Crystal; Symmetry; System; Theory; Result; experiment
MoO2(OH)2; Cmc21; -; r2SCAN+D4; D_calc 3.72 g/cc; MoO2(OH)2 (phase not stated): density 3.112 g/cm³
Ba2HfZrO6; No. 123; -; r2SCAN meta-GGA; calculated smallest direct gap 3.98 eV; -
BeCrF4; No. 15; -; r2SCANh; calculated band gap 4.4 eV; -
FeF3; No. 221; -; r2SCAN+U; "largest site-resolved magnetic moment 4.08 μB; magnetization 0.00 T; lowest energy among non-FM spin configurations, referenced to FM -175 meV per magnetic atom"; "FeF3 (R-3c): saturation magnetisation 0.004 T (300 K, weak ferromagnetic moment); FeF3 (pyrochlore, Fd-3m): ordered moment 3.32 μB (for Fe, neutron diffraction)"
LiLa2MnO6; No. 148; -; r2SCAN+U; "D_calc 6.33 g/cc; energy above the convex hull of competing phases 52 meV atom⁻¹; total density of states (TDOS) at E_F 0.51 per eV per atom"; -
KAuO2; Pmmm; -; r2SCANh; magnetic moment 0.0 μ_B/atom; -
CuBe3S4; No. 115; -; r2SCAN+rVV10; "D_calc 3.03 g/cc; energy above the convex hull of competing phases 37 meV atom⁻¹; cohesive energy per atom 4.48 eV/atom; total density of states (TDOS) at E_F 0.22 per eV per atom"; -
YCoAl2; Cmcm; -; the RPA on formation and cohesion (on PBEsol's orbitals); cohesive energy in the random-phase approximation 4.21 eV/atom; -
LaAuO2F2; No. 15; -; r2SCAN meta-GGA; magnetic moment 0.0 μ_B/atom; -
CaO2; No. 15; -; r2SCAN+rVV10; cell volume per atom 12 Å3/atom; -
CuMn7O12; No. 1; -; r2SCAN meta-GGA; "largest site-resolved magnetic moment 3.89 μB; magnetization 0.24 T; spin polarization ratio at the Fermi energy (absolute value) 100 %; lowest energy among non-FM spin configurations, referenced to FM -47 meV per magnetic atom"; -
Ba2MoReO6; No. 225; -; r2SCAN+U; calculated band gap 0.0 eV; -
CsFe2As2; No. 139; -; r2SCAN meta-GGA; "shear modulus 25 GPa; elastic modulus (E) 61 GPa"; -
EuGeSbO6; P312; U: 5, valence: 3; r2SCAN+U, with Eu³⁺ and U = 5 eV; "uppermost filled 4f level position calculated with r2SCAN + Hubbard U -3.6 eV; position of the lowest unoccupied 4f level (r2SCAN+U) 2.2 eV"; -
ScAgGe; No. 189; -; r2SCAN meta-GGA; cell volume per atom 18 Å3/atom; -
RbPb; No. 142; -; r2SCAN+rVV10; cell volume per atom 43 Å3/atom; volume 42.93 Å³/atom (295 K, diffraction)
Sr2As2O3Se2; Fdd2; -; r2SCAN meta-GGA; magnetic moment 0.0 μ_B/atom; -
Pt2SeS4; No. 63; -; r2SCAN+rVV10; magnetic moment 0.0 μ_B/atom; -
BaMn2Cu2As3; No. 115; -; r2SCAN meta-GGA; "largest site-resolved magnetic moment 3.85 μB; magnetization 0.00 T; spin polarization ratio at the Fermi energy (absolute value) 0.0 %; lowest energy among non-FM spin configurations, referenced to FM -51 meV per magnetic atom"; -
Fe2O3; No. 62; -; r2SCAN+U; "largest site-resolved magnetic moment 3.91 μB; magnetization 0.00 T; lowest energy among non-FM spin configurations, referenced to FM -254.3 meV per magnetic atom"; "Fe2O3 (α, corundum, R-3c): ordered moment 5 μB (for Fe, approximate, neutron diffraction); Fe2O3 (γ (maghemite, defect spinel), Fd-3m): saturation magnetisation 0.511 T"
TlAlTi2O6; No. 12; -; r2SCAN+rVV10; heat of formation -3.0 eV/atom; -
Ag2MnF6; No. 164; -; r2SCAN meta-GGA; "largest site-resolved magnetic moment 2.46 μB; magnetization 0.00 T; lowest energy among non-FM spin configurations, referenced to FM -1 meV per magnetic atom"; -
Ca5Mn2O8; No. 71; -; r2SCAN+U; cell volume per atom 13 Å3/atom; -
Rb4Fe10O17; No. 1; -; r2SCAN meta-GGA; magnetic moment 0.3 μ_B/atom; -
Cs2KMnO4; No. 11; -; r2SCAN+U; calculated band gap 2.4 eV; -
BaSiB2O6; No. 14; -; G0W0 with spin-orbit coupling; calculated band gap 8.4 eV; -
Nb2N3; No. 62; -; r2SCAN meta-GGA; cell volume per atom 10 Å3/atom; -
Ra2BaBr6; No. 139; -; HSE06 hybrid DFT; calculated band gap 5.6 eV; -
NaMnF3; No. 63; -; HSE06 hybrid DFT; heat of formation -2.9 eV/atom; -
Li3Ta3Se4S2; R3m; -; r2SCAN meta-GGA; heat of formation -1.2 eV/atom; -
ZrRhSb; No. 216; -; r2SCAN meta-GGA; "D_calc 8.40 g/cc; cohesive energy per atom 5.68 eV/atom"; -
BaCdSbF; P4/nmm; -; HSE06 hybrid DFT; calculated band gap 0.9 eV; -